First-principles data

rock-salt BaSe, neutral Ba vacancy, Se-rich limit, 32-atom supercell
functional: PET-OMat-S (machine-learned potential)
E_form: 2.12 eV

Ag2GeS3(1 0 0) slab (Cmc2_1, no. 36), film thickness 11.7 Å
functional: LDA
remark: doubtful: it includes the strain energy of another functional's geometry
E_surf: 0.28 J/m²

MnSiSb2(11-20) slab (P3m1, no. 156), film thickness 4.0 Å
functional: LDA
vacuum work function: 4.98 eV

CoFe intermetallic (R-3m, no. 166), (11-20)-oriented surface, film thickness 5.1 Å
functional: PBE
net spin moment: 2.24 μB/atom

layered hexagonal AlN(11-20) slab, film thickness 13.2 Å
functional: RPBE
E_vac − E_VBM: 4.44 eV
experiment: AlN (P63mc): ionisation energy 9.5 eV (air-exposed epitaxial film, unchanged after sputter and anneal, synchrotron ARUPS)

W4Ag intermetallic (I4/mmm, no. 139), (1 1 0)-oriented surface, film thickness 9.1 Å
functional: MACE-MPA-0 (machine-learned potential)
E_surf: 2.21 J/m²

Pd3Pb (Pm-3m)
functional: PBE
computed bandgap energy: 0.00 eV

HfTiN (hafnium titanium nitride) (Cmmm, no. 65), neutral Ti antisite on the Hf site, 24-atom simulation cell, with respect to the elemental phases
functional: LDA
remark: doubtful: it includes the strain energy of another functional's geometry
E_form: 0.18 eV

ordered PbZr0.5Ti0.5O3 (P4mm, no. 99)
functional: MACE-MPA-0 (machine-learned potential)
formation energy: -2.53 eV per atom

Cu5NiAl2 intermetallic (Pn-3m, no. 224)
functional: EAM (force field)
Hill-averaged shear modulus GH: 26.38 GPa
Young's modulus (Voigt–Reuss–Hill average): 73.52 GPa
highest zone-center phonon frequency of the computed cell: 300.2 cm-1
enthalpy of mixing ΔH_mix from the Fm-3m end members Cu3Al and Ni3Al: 6.139 meV/atom

ordered Hf0.25Ti0.75N (R-3m, no. 166), Sn replacing Ti (site 2 of 2), substitution level 1/12
functional: PBEsol
density of states N(E) averaged over approximately EF ± 0.4 eV: 0.427 states/eV per atom

CsCd4As3 (cesium cadmium arsenide) (R-3m, no. 166), neutral Cs vacancy, 32-site supercell
functional: r2SCAN
density of states N(E) averaged over approximately EF ± 0.4 eV: 0.236 states/eV per atom

antifluorite Li2Se(1 1 1) slab, film thickness 10.3 Å
functional: PBE+D3
EA: 1.31 eV

Si4GeC (Pm, no. 6), Ga replacing Si (site 7 of 8), substitution level 1/24
functional: MACE-MPA-0 (machine-learned potential)
ΔE_sub: -0.47 eV

Fe2PtNi (Cmmm), neutral Pt vacancy, 32-atom cell, from the pure elements
functional: r2SCAN+rVV10
remark: doubtful: it includes the strain energy of another functional's geometry
E_form: 2.75 eV

LiBO2 (I-42d), (110) surface, 8.9 Å film
functional: PW91
remark: doubtful: it includes the strain energy of another functional's geometry
E_surf: 0.69 J/m²

BiSbS3 (Cm), sheet, 2 layers
functional: PBE+D3(BJ)
computed bandgap energy: 0.81 eV

CoCu (R-3m), (11-20) surface, 8.6 Å film
functional: AM05
net spin moment: 0.81 μB/atom

Sc8AlInN10 (P4/m)
functional: PBEsol
remark: doubtful
electron effective mass m*: 0.35 m_0

HfTiO4 (P21/m)
functional: PBEsol
minimum interatomic distance: 1.786 Å

HfTiSi2 (Pmn21), (100) surface, 9.2 Å film
functional: vdW-DF-cx
density of states N(E) averaged over approximately EF ± 0.2 eV: 0.468 states/eV per atom

Al2NP (R3m, no. 160), S replacing P, substitution level 1/7
functional: PBEsol
remark: doubtful
ΔE_sub: -1.10 eV

hexagonal delafossite CuScO2(11-20) slab, film thickness 8.1 Å
functional: PBE
computed direct band gap: 2.171 eV
experiment: bulk CuScO2 (3-layer polytype, R-3m): optical gap 3.88 eV (powder, UV-vis absorption spectra)

WTaCN (Pmm2, no. 25)
functional: PBE
density of states N(E) averaged over approximately EF ± 0.4 eV: 0.102 states/eV per atom

Sn2GeSeTe2 (P3m1), (11-20) surface, 6.5 Å film
functional: HSE06
computed bandgap energy: 0.91 eV

ordered In0.25Al0.75N (P3m1, no. 156), neutral N vacancy (site 1 of 4), 32-site supercell
functional: revPBE+D3(BJ)
computed energy separation between the highest filled and lowest empty states: 0.000 eV

Hg2ZnTe3 (Imm2), (010) surface, 6.9 Å film
functional: PBE
E_vac − E_VBM: 5.05 eV

CoNiGe2 (cobalt nickel germanide) (Pmc2_1, no. 26), (0 1 0)-oriented surface, film thickness 17.9 Å
functional: LDA
density of states N(E) averaged over approximately EF ± 0.2 eV: 0.355 states/eV per atom

ordered Si0.625Ge0.375 (P-43m, no. 215)
functional: PW91
remark: doubtful: it includes the strain energy of another functional's geometry
ΔE_mix vs. Fd-3m Ge and Fd-3m Si: 20.50 meV/atom

NbAg3Te2S2 (Cmm2, no. 35)
functional: PBEsol
mean high-frequency relative permittivity: 6.810
long-wavelength refractive index n∞ averaged over polarisation directions: 2.610

ordered Na0.5Li0.5S(0 1 0) slab (C2/m, no. 12), film thickness 6.9 Å
functional: LDA
EA: 3.74 eV

MgZnO2 (R-3m), neutral Mg vacancy, under -1.6% of biaxial strain in the (0001) plane ({111} on the underlying cubic axes), 28-atom cell
functional: PBE
remark: doubtful: the moment doesn't fit the electron count, so bands are partly filled on this k-mesh
net spin magnetisation per cell: 1.059 Bohr magnetons
highest spin moment of any atom: 0.088 Bohr magnetons